Simulation summary

Q: What does HSE06 give for tetragonal CuGeP₂ in I-42d?
A: The average volume per atom is 18.7 Å3/atom.

Task: estimate the MACE-MPA-0 (machine-learned potential) result for Ti6Au4InPb in I4/mmm.
Answer: average volume per atom 18.2 Å3/atom

Task: estimate the MACE-MPA-0 (machine-learned potential) result for trigonal Os₂SrO₆ in P-31m.
Answer: average volume per atom 14.7 Å3/atom

Q: What does r²SCAN+SOC give for orthorhombic AlPd₂Pt in Fmmm?
A: The average volume per atom is 14.6 Å3/atom.

Q: What does PBEsol give for monoclinic Cs₂Te₅ in C2/m?
A: The average volume per atom is 40.2 Å3/atom.

Task: estimate the PET-MAD-S 1.6+D3(BJ) (machine-learned potential) result for Au2BrI in P-421m (-0.5% uniaxial strain along [110]).
Answer: average volume per atom 29.4 Å3/atom

As measured, unstrained Li3N (P6/mmm) has a volume of 11.36 Å³/atom (diffraction).
Task: estimate the PET-MAD-S 1.6 (machine-learned potential) result for cubic Li₃N in Pm-3m (+2% uniaxial strain along [001]).
Answer: average volume per atom 14.7 Å3/atom

Task: estimate the HSE06 result for TaRhCo in P63/mmc (-1.5% biaxial strain in the (0001) plane).
Answer: average volume per atom 13.2 Å3/atom

Q: What does HSE06 give for orthorhombic Ni₅V in Cmmm?
A: The average volume per atom is 10.7 Å3/atom.

Task: estimate the r²SCAN+SOC result for rhombohedral Ta₅TiC₃ in R3.
Answer: average volume per atom 13.7 Å3/atom

Task: estimate the HSE06 result for tetragonal In₄Rb in I4/mmm.
Answer: average volume per atom 31.3 Å3/atom

Q: What does r²SCAN+rVV10 give for hexagonal SnCoMg₂ in P6₃/mmc (-2% uniaxial strain along [11-20])?
A: The average volume per atom is 17.8 Å3/atom.

Task: estimate the r2SCAN result for trigonal AlInP₂ in P3m1 (+3% biaxial strain in the (0001) plane).
Answer: average volume per atom 24.1 Å3/atom

Task: estimate the SevenNet-l3i5 (machine-learned potential) result for tetragonal Zr₆CN₅ in P4/mmm.
Answer: average volume per atom 12.5 Å3/atom

In the lab, unstrained NbKO3 (P4mm) shows a volume of 12.98 Å³/atom (diffraction).
Q: What does PET-OMat-S+D3(BJ) (machine-learned potential) give for rhombohedral perovskite NbKO₃ (+1.6% biaxial strain in the (11-20) plane)?
A: The average volume per atom is 13.6 Å3/atom.

Task: estimate the HSE06 result for orthorhombic ZnV₅ in Cmmm.
Answer: average volume per atom 13.3 Å3/atom

Task: estimate the PBEsol result for monoclinic Ga₃In₃Sb₂As₃P in Cm.
Answer: average volume per atom 26.7 Å3/atom

Q: What does LDA give for RbZnAs in P-6m2?
A: The average volume per atom is 26.4 Å3/atom.

Q: What does OFR2 give for rhombohedral ZnGePAs in R3m?
A: The average volume per atom is 21.1 Å3/atom.

Task: estimate the PBEsol result for monoclinic CaK₂I₂Br₂ in Cm.
Answer: average volume per atom 36.4 Å3/atom

Task: estimate the GAM result for tetragonal GaZnAgTi in P4mm.
Answer: average volume per atom 16.4 Å3/atom

Q: What does r2SCAN give for triclinic GaAl₂SbAs₂ in P1?
A: The average volume per atom is 24.8 Å3/atom.

Q: What does SevenNet-l3i5 (machine-learned potential) give for tetragonal Pd₄Mo in I4/m (+3% biaxial strain in the (001) plane)?
A: The average volume per atom is 15.3 Å3/atom.

Q: What does PET-OMAD-S (machine-learned potential) give for rhombohedral Sn₂Si₃C₄Ge in R3m?
A: The average volume per atom is 14.4 Å3/atom.

Q: What does PBEsol give for MgZnHfTiN4 in P2/m?
A: The average volume per atom is 10.4 Å3/atom.

Task: estimate the r²SCAN+rVV10 result for ZrRhCo4 in F-43m.
Answer: average volume per atom 12.8 Å3/atom

Task: estimate the PBEsol result for tetragonal NiPtHf₂Ge₂ in P-4m2.
Answer: average volume per atom 17.6 Å3/atom

Task: estimate the PBEsol result for orthorhombic VTi in Imma.
Answer: average volume per atom 14.7 Å3/atom

Q: What does rVV10 give for monoclinic P₂S₃ in P2₁/c?
A: The average volume per atom is 23.0 Å3/atom.

Task: estimate the HSEsol result for orthorhombic GaZnTiIn in Pmmm.
Answer: average volume per atom 16.3 Å3/atom

Experiment gives CaF2 (Fm-3m) a volume of 13.50 Å³/atom (100 K, diffraction).
Q: What does PET-MAD-S 1.6 (machine-learned potential) give for tetragonal CaF₂ in P4₂/mnm?
A: The average volume per atom is 15.9 Å3/atom.

Task: estimate the r2SCAN result for LiSr2AgO4 in P4/mmm (-3% uniaxial strain along [001]).
Answer: average volume per atom 13.5 Å3/atom